First-principles data

When Sc2Mn3Sn (space group C2/m) is calculated with GGA-PBEsol, the calculated electronic band gap is 0.00 eV.

We ran PET-MAD-S 1.6 (machine-learned potential) on orthorhombic AgLi4NI2 (space group Immm) and found that its bulk modulus K is 28 GPa.

When rhombohedral SnCu2Sb (space group R-3m) is calculated with r2SCAN meta-GGA (remark: doubtful: it relaxed to a cell whose proportions differ from the given one's by over 8%), the lowest zone-center optical phonon frequency (negative if imaginary) is 87.24 cm-1.

When tetragonal Ni2LaP2 (space group I4/mmm) (at 7.5 gigapascals) is calculated with GGA-PBEsol, the (ρλ)_c is 12.11 10⁻¹⁶ Ω m².

When Cu2Sn2AsBiSb2 (space group C2) is calculated with optPBE-vdW, the formation energy per atom is 0.07 eV per atom.

When NiAs-type CuSn (space group P63/mmc) (under biaxial strain of +2% in the (0001) plane) is calculated with PET-MAD-S 1.6 (machine-learned potential) (remark: without LO-TO splitting), the highest optical phonon frequency at Γ is 235 cm-1.

When wurtzite ZnSe (space group P63mc) is calculated with r2SCAN meta-GGA, the cell volume per atom is 22.8 Å³ per atom. Experiment gives it a volume of 22.39 Å³/atom (diffraction).

When tetragonal AlIn2MgSr (space group I-4m2) is calculated with r2SCAN+SOC, the electronic density of states near the Fermi level (within about 0.2 eV) is 0.240 states/eV per atom.

When TlCdRhI6 (space group P312) is calculated with HSE06 hybrid DFT, the cell volume per atom is 40.3 Å³ per atom.

When rhombohedral YKS2 (space group R-3m) (under biaxial strain of -1% in the (11-20) plane) is calculated with GAM, the relative permittivity εr (electronic contribution, averaged over directions) is 4.521 and the directionally averaged long-wavelength refractive index is 2.126.

When monoclinic SnCdCu2SSe3 (space group Cm) (+1% [010] uniaxial strain) is calculated with r2SCAN meta-GGA (remark: without LO-TO splitting), the highest optical phonon frequency at Γ is 310 cm-1.

We ran r2SCAN meta-GGA on PbCdSnS3 (space group P3m1) and found that its formation energy per atom is -0.60 eV per atom.